Simulation summary

At the isotropic Eliashberg theory in r2SCAN level, ThCr2Si2-type ScCo2Si2 shows a r2SCAN-based isotropic Migdal–Eliashberg critical temperature corrected for spin-orbit interaction where applicable of 0.0 K. According to DFT-r2SCAN, orthorhombic ZnSnN2 (210) [Pna2_1, #33] has a γ_surf of 1.7 J m⁻². At the DFT-r2SCAN level, Li3Sc5S8 [R-3m, #166] shows a minimum over directions of the phonon-limited resistivity ρ at 300 K (r2SCAN, with SOC correction if any) of 28.14 μΩ·cm. At the r2SCAN+rVV10 level, CdZn2Se3 [Cc, #9] shows a κph,a (300 K, r2SCAN BTE) of 6.26 W/m-K, a component of the lattice thermal conductivity tensor along b at 300 K (DFT-r2SCAN, BTE) of 5.58 W/m-K, a lattice contribution to the c-axis thermal conductivity at 300 K from Boltzmann transport theory at the r2SCAN level of 6.00 W/m-K, a phonon mean free path at 50% cumulative lattice thermal conductivity at 300 K (BTE, r2SCAN) of 162.0 nm, a κL (avg., isotopically pure, 300 K, r2SCAN-BTE) of 6.01 W/m-K and a Γ_4ph/Γ_total of heat-carrying phonons at 300 K (r2SCAN, BTE) of 15.1 %. According to DFT-r2SCAN, V5AlC2 (010) [Immm, #71] has a γ_surf of 2.7 J m⁻². At the DFT-HSE06 level, Ba2Bi2O5 [P2_1/c, #14] shows a calculated band gap of 2.9 eV. According to DFT-r2SCAN, Sr2ZnIn3 [Cm, #8] has a mean imaginary relative permittivity ε″ due to interband transitions in the 800–2500 nm range of 22.9, a volume-normalized absorption cross-section of a small spherical particle in water, averaged over λ = 700–1350 nm of 4.4 μm² per μm³ and a volume-normalized absorption cross-section of a small spherical particle in water, averaged over λ = 400–700 nm of 13.0 μm² per μm³. At the r2SCAN+rVV10 level, RbMg4Bi3 [P4/mmm, #123] shows a modulus of rigidity of 14 GPa and a Young's modulus (Y) of 35 GPa. According to r2SCAN+U, CrTaO4 [C2/m, #12] has a bulk modulus B of 189 GPa. Experimentally, CrTaO4 (alloy, P42/mnm) has a bulk modulus of 181 GPa. According to DFT-HSE06, CuAuTe2Se2 [P2_1/m, #11] has a calculated band gap of 0.0 eV. According to DFT-r2SCAN, Mn3Ni5 (221) [Cmmm, #65] has a γ_surf of 2.2 J m⁻². According to DFT-r2SCAN, PuPdSi3 [I4mm] (remark: the magnetic order is undecided) has a magnetic moment of 1.0 μ_B/atom. According to DFT-r2SCAN, La2ReO5 (321) [I4/m, #87] has a γ_surf of 1.0 J m⁻². According to r2SCAN+rVV10, Na2MgGeTe4 [I-42m] has a volumetric mass density of 4.63 g/cm3, a decomposition energy ΔEd (compound minus competing phases) of 33 meV/atom and an atomisation energy per atom of 2.99 eV/atom. According to DFT-r2SCAN, Mn6Fe2Co (001) [Amm2, #38] has a γ_surf of 2.0 J m⁻². According to DFT-r2SCAN, ScTiRu2 [Fm-3m, #225] has a modulus of rigidity of 85 GPa and a Young's modulus (Y) of 222 GPa.